DFT results

2H-SiC (space group P63mc), -1% biaxial strain in the (10-10) plane by GGA-PBE => volume per atom 10.4 Å³ per atom [expt.: unstrained SiC (P63mc): volume 10.34 Å³/atom (diffraction)]
TaNb (space group #221) by r²SCAN => volume per atom 18.0 Å³ per atom
LuNi<sub>2</sub> Laves phase by GGA-PBE => volume per atom 14.9 Å³ per atom [expt.: volume 14.69 Å³/atom (diffraction)]
Ti<sub>3</sub>AlGe (space group #221) by PET-MAD-S 1.6 (machine-learned potential) => volume per atom 20.2 Å³ per atom
InGaP2 (space group P3m1), +3.6% uniaxial strain along [0001] by GGA-PBEsol => volume per atom 23.1 Å³ per atom
CaZn<sub>2</sub>P<sub>2</sub> (space group #164), -3% uniaxial strain along [0001] by r²SCAN => volume per atom 18.7 Å³ per atom [expt.: unstrained CaZn2P2 (P-3m1): volume 19.31 Å³/atom (diffraction)]
VMoN<sub>2</sub> (space group #25) by r²SCAN => volume per atom 9.3 Å³ per atom
A15 Ti<sub>3</sub>Pt by EAM (force field) => volume per atom 17.2 Å³ per atom [expt.: volume 15.91 Å³/atom (diffraction)]
antifluorite Na<sub>2</sub>Te, -2% uniaxial strain along [001] by r²SCAN => volume per atom 31.6 Å³ per atom [expt.: unstrained Na2Te (Fm-3m): volume 32.42 Å³/atom (diffraction)]
SbAl (space group #141) by PET-OMAD-S (machine-learned potential) => volume per atom 22.2 Å³ per atom [expt.: SbAl (F-43m): volume 28.86 Å³/atom (diffraction)]
VMoC (space group #119) by GGA-PBE => volume per atom 12.0 Å³ per atom
wurtzite AlN (space group P63mc), +1% biaxial strain in the (0001) plane by PET-OMAD-S (machine-learned potential) => volume per atom 10.6 Å³ per atom [expt.: unstrained AlN (P63mc): volume 10.43 Å³/atom (diffraction)]
body-centered cubic V by DFT-LDA => volume per atom 12.5 Å³ per atom [expt.: volume 13.86 Å³/atom (diffraction)]
CaGe<sub>2</sub> (space group #139) by PBE+D3(BJ) => volume per atom 23.5 Å³ per atom
C15 YNi<sub>2</sub> by GGA-PBEsol => volume per atom 14.7 Å³ per atom [expt.: volume 15.26 Å³/atom (diffraction)]
cubic K<sub>3</sub>Sb (space group #225) by r²SCAN => volume per atom 37.8 Å³ per atom [expt.: volume 38.29 Å³/atom (diffraction)]
rock salt TiN, at 10 GPa by GFN1-xTB (tight binding) => volume per atom 8.8 Å³ per atom [expt.: TiN (Fm-3m) at ambient pressure: volume 9.49 Å³/atom (diffraction)]
TiMo<sub>3</sub> (space group #123) by EAM (force field) => volume per atom 15.9 Å³ per atom
TiMoN2 (space group P-6m2) by GGA-PBEsol => volume per atom 9.7 Å³ per atom
rock-salt MgS (space group Fm-3m), at 15 GPa by PET-MAD-S 1.6 (machine-learned potential) => volume per atom 15.3 Å³ per atom [expt.: MgS (Fm-3m) at ambient pressure: volume 17.61 Å³/atom (diffraction)]
ZrRuSi (space group #216) by r²SCAN => volume per atom 18.3 Å³ per atom [expt.: ZrRuSi (P-62m): volume 15.78 Å³/atom (diffraction)]
zinc blende InP, at 2 GPa by r²SCAN => volume per atom 25.0 Å³ per atom [expt.: InP (F-43m) at ambient pressure: volume 25.03 Å³/atom (diffraction)]
TaMo (space group P4/mmm), 3 + 3 superlattice by EAM (force field) => volume per atom 16.7 Å³ per atom
Nowotny–Juza LiMgAs by DFT-LDA => volume per atom 18.7 Å³ per atom
rock-salt CaO (space group Fm-3m), +1.5% uniaxial strain along [001] by GGA-PBE => volume per atom 14.4 Å³ per atom [expt.: unstrained CaO (Fm-3m): volume 13.92 Å³/atom (298 K, diffraction)]
BaSn (space group #63) by PBE+D3 => volume per atom 39.2 Å³ per atom [expt.: volume 38.53 Å³/atom (diffraction)]
In2AlP3 (space group I-4m2) by GGA-PBE => volume per atom 24.3 Å³ per atom
YGa2 (space group P6/mmm), at 1 GPa by GGA-PBE => volume per atom 21.0 Å³ per atom [expt.: YGa2 (P6/mmm) at ambient pressure: volume 21.05 Å³/atom (diffraction)]
HfSiC<sub>2</sub> (space group #156), +0.8% biaxial strain in the (0001) plane by revPBE => volume per atom 13.7 Å³ per atom
Cu2O (space group Pn-3m), -1% biaxial strain in the (001) plane by rev-vdW-DF2 => volume per atom 13.2 Å³ per atom [expt.: unstrained Cu2O (Pn-3m): volume 12.96 Å³/atom (diffraction)]
CsCl-type RuGa by PET-MAD-S 1.6 (machine-learned potential) => volume per atom 13.5 Å³ per atom [expt.: volume 13.64 Å³/atom (diffraction)]
rock salt SrSe, -3% biaxial strain in the (001) plane by WC => volume per atom 28.2 Å³ per atom [expt.: unstrained SrSe (Fm-3m): volume 30.23 Å³/atom (diffraction)]